Computed values

ordered In0.25Ga0.5Al0.25Sb (Pmm2, #25), biaxial ε∥ = -1.6%, (001) plane
functional: PBEsol
volume: 30 Å³/atom

ordered Hf0.5Ti0.5O2 (P4/nbm, #125)
functional: PBEsol
volume: 10 Å³/atom

ordered In0.25Al0.75P0.5As0.5 (Pmm2, #25)
functional: PET-OMAD-S (machine-learned potential)
volume: 23 Å³/atom

Ni2Rh3LiO8 (Cm, #8)
functional: PBE+U
volume: 11 Å³/atom

AsSbSeTe2 (R3m, #160)
functional: PBE+D3(BJ)
volume: 27 Å³/atom

Nb2CuNaO6 (R3, #146)
functional: MACE-MPA-0 (machine-learned potential)
volume: 12 Å³/atom

tetragonal potassium hexabromostannate (P4/mnc, #128)
functional: MACE-MPA-0 (machine-learned potential)
volume: 36 Å³/atom

mercurous chloride (I4/mmm, #139), biaxial ε∥ = -1%, (100) plane
functional: rev-vdW-DF2
volume: 27 Å³/atom
expt.: unstrained HgCl (I4/mmm): volume 27.35 Å³/atom (diffraction)

ordered Si0.5Sn0.5 (P63/mmc, #194)
functional: PBE
volume: 23 Å³/atom

FePtNi2 (P-6m2), +1.2% uniaxial strain along [1-100]
functional: MACE-MPA-0 (machine-learned potential)
volume: 13 Å³/atom

ordered Ba0.5Ca0.5ZrO3 (P4/mmm, #123)
functional: PBEsol
volume: 14 Å³/atom

ReW3S2Se6 (P3m1, #156)
functional: PBE+D3(BJ)
volume: 19 Å³/atom

α-ZrSi (Pnma)
functional: PBEsol
volume: 17 Å³/atom
expt.: volume 17.41 Å³/atom (diffraction)

Ta3Ti3C4Si2 (P3m1, #156), biaxial ε∥ = +1.6%, (0001) plane
functional: PET-OMat-S (machine-learned potential)
volume: 13 Å³/atom

AuLi (P63/mmc)
functional: PET-OMAD-S (machine-learned potential)
volume: 18 Å³/atom

Pt9Fe2Mn (P4/mmm, #123)
functional: PBE
volume: 15 Å³/atom

VRuN (I-4m2)
functional: MACE-MPA-0 (machine-learned potential)
volume: 11 Å³/atom

InGa4AlN6 (Cm), +2% uniaxial strain along [100]
functional: MACE-MPA-0 (machine-learned potential)
volume: 12 Å³/atom

1T-tin diselenide (P-3m1, #164)
functional: LDA
volume: 24 Å³/atom
expt.: volume 25.73 Å³/atom (diffraction)

In2B2PSb3 (P3m1, #156)
functional: PET-OMAD-S (machine-learned potential)
volume: 23 Å³/atom

WNbS2Se2 (P3m1, #156)
functional: LDA
volume: 19 Å³/atom

FeRuBi2O6 (C2/m, #12)
functional: PBEsol
volume: 12 Å³/atom

ordered Ge0.5Sn0.5S0.75Te0.25 (Pmmm, #47)
functional: PET-OMat-S (machine-learned potential)
volume: 24 Å³/atom

Ba2TiSnO6 (Amm2), +0.8% uniaxial strain along [100]
functional: optB88-vdW
volume: 14 Å³/atom

Sc2ZrSiO7 (Cmc21)
functional: PBE
volume: 12 Å³/atom

TiO2-II (Pbcn), -2% biaxial strain in the (100) plane
functional: GFN1-xTB (tight binding)
volume: 9 Å³/atom
expt.: unstrained TiO2 (P42/mnm): volume 10.41 Å³/atom (diffraction)

ordered In0.75Ga0.25Se (P3m1, #156), uniaxially strained by -1% along [11-20]
functional: PBE+D3(BJ)
volume: 28 Å³/atom

V2CuAuSe4 (P-6m2, #187), at 15 gigapascals
functional: SevenNet-0 (machine-learned potential)
volume: 16 Å³/atom

ordered Ga0.75Al0.25N (P-43m, #215), uniaxially strained by -1% along [111]
functional: GFN1-xTB (tight binding)
volume: 13 Å³/atom

Zn2ScSe3F (P-6m2, #187), at 4 gigapascals
functional: PBEsol
volume: 16 Å³/atom

manganese selenide (P63/mmc, #194)
functional: PBE
volume: 19 Å³/atom
expt.: MnSe (P63mc): volume 24.70 Å³/atom (diffraction)

PbCP2H5I3 (Amm2, #38)
functional: r2SCAN
volume: 25 Å³/atom